Computed values

According to r2SCAN+D4+SOC, a Ga atom occupying an In lattice site (Ga_In) in Ag5In (R32) (1-in-4 replacement) (remark: doubtful: it includes the strain energy of another functional's geometry) has a substitution energy of 0.27 eV.
According to SOGGA11, Hf5TiN6 (R32) has a density of states within about 0.4 eV of the Fermi level of 0.275 states/eV per atom.
At the OFR2 level, S2SeTe3Zn6 (Cm) shows an electron effective mass of 0.14 electron masses.
According to r2SCAN+D3(BJ), TaPt2S3Se3 (P3m1) has a lattice constant a of 3.564 Å and a lattice constant c of 16.84 Å.
When AlCo2Ti (Fm-3m) is measured, the ordered moment is 0.35 μB (for Co). According to DFT (LDA), Heusler AlCo2Ti (Fm-3m) has a density of states within about 0.4 eV of the Fermi level of 0.812 states/eV per atom and a largest spin moment on one atom of 0.000 μB.
At the MACE-MPA-0 (machine-learned potential) level, Fe5SiGe2 (I4/mmm) shows a volume of 11.5 Å³ per atom.
At the optB88-vdW level, the (001) surface of Ta2WGe3Si3 (C2) (19.8 Å film) shows a work function of 4.49 eV.
According to rSCAN, Cu3Au-type Ni3Sn has a density of states within about 0.4 eV of the Fermi level of 0.784 states/eV per atom.
According to DFT-PBEsol, NaSr2Pb2B3N6 (Fmmm) has a shear modulus (Hill average) of 41.10 GPa, a Young's modulus (Hill average) of 105.4 GPa, a highest zone-centre vibration of the computed cell of 1659 cm⁻¹, a Poisson's ratio (Hill average) of 0.282, a longitudinal speed of sound in a polycrystal of 4.863 km/s and a transverse speed of sound in a polycrystal of 2.679 km/s.
At the DFT-r2SCAN level, O8SnZr3 (P-43m) shows a shear modulus (Hill average) of 51.07 GPa, a Young's modulus (Hill average) of 142.6 GPa, an elastic constant C11 of 369.3 GPa, an elastic constant C12 of 157.5 GPa, an elastic constant C44 of 29.85 GPa and a Poisson's ratio (Hill average) of 0.396.
According to optPBE-vdW, C2SbSiTi4(11-20) surface (P-6m2) (6.2 Å slab) has a density of states within about 0.2 eV of the Fermi level of 0.674 states/eV per atom.
According to DFT-r2SCAN, Cu3Ge (P63/mmc) has a density of states within about 0.2 eV of the Fermi level of 0.268 states/eV per atom.
At the DFT-r2SCAN level, a Sn atom occupying a P lattice site (Sn_P) in BPSi2 (I-42d) (1-in-16 replacement) shows a lattice constant a of 4.981 Å, a lattice constant c of 9.935 Å, a mean distance from the doped site to its 4 nearest neighbours of 2.474 Å and a change in volume per atom of 1.343 %.
At the DFT-r2SCAN level, Ta10IrPd (P-1) shows a formation energy of -0.22 eV per atom.
According to DFT-PBEsol, Ga5La4Y(101) surface (P4/mmm) (14.4 Å slab) has a surface energy of 1.21 J/m².
At the DFT-r2SCAN level, AgGe4Ir3La2 (C222) shows a density of states within about 0.4 eV of the Fermi level of 0.551 states/eV per atom.